Within DFT (LDA), Sc3InN4 in P4/mmm (+1% uniaxial strain along [001]) is found to have a volume per atom of 11.4 Å³/atom.
Within HSE06+D3(BJ), lanthanum dibromide (LaBr2) in R3m (+2.4% biaxial strain in the (0001) plane, other dimensions held) (remark: without LO-TO splitting) is found to have a maximum zone-center phonon frequency (no LO-TO splitting) of 183 1/cm.
BeHgZn2S4 in R3m (+1.5% uniaxial strain along [1-100]) was studied in DFT-HSE06, where its calculated band gap equals 2.01 eV.
Within DFT-HSE06, MnCo3Ga4 in P4/mmm (remark: doubtful) is found to have a c44 of 65.47 GPa, a Hill-averaged Poisson ratio of 0.249, a polycrystalline P-wave velocity of 4.651 km/s, an aggregate shear-wave velocity VS of 2.689 km/s and an elastic-constant Debye temperature TD of 376.8 K.
Within PBEsol+DMFT, LiZrRhSn in F-43m (-1.5% biaxial strain in the (001) plane) is found to have a calculated band gap of 1.28 eV.
Ti2InN in P63/mmc was studied in rev-vdW-DF2, where its volume per atom equals 14.3 Å³/atom.
Within r2SCAN+rVV10, MnAl2S2Se2 in P1 is found to have a calculated band gap of 2.35 eV.
titanium orthosilicate (TiSiO4) in P2/c was studied in PBE0, where its calculated minimum direct band gap equals 5.015 eV.
MgScCu2 in Fm-3m was studied in DFT (LDA), where its heat of formation equals -0.22 eV atom⁻¹.
Within DFT-r2SCAN, BaPbHgO2Br2 in Cm (remark: without LO-TO splitting) is found to have a maximum zone-center phonon frequency (no LO-TO splitting) of 561 1/cm.
Within DFT-r2SCAN, lithium triniobate (LiNb3O8) in Cm is found to have a volume per atom of 13.3 Å³/atom. Experiment gives LiNb3O8 (P21/c) a volume of 11.40 Å³/atom (diffraction).
Within PET-OMAD-S (machine-learned potential), V8Pd in I4/mmm (at 1.5 GPa) (remark: without LO-TO splitting) is found to have a maximum zone-center phonon frequency (no LO-TO splitting) of 302 1/cm.